Calculated properties

Compound & Space group & Theory & Calculated bandgap energy [eV] & measured \\
\hline
Ga2HgS4 & P1, No. 1 & HSE06 & 2.16 & Ga2HgS4 (I-4): band gap 2.79 eV \\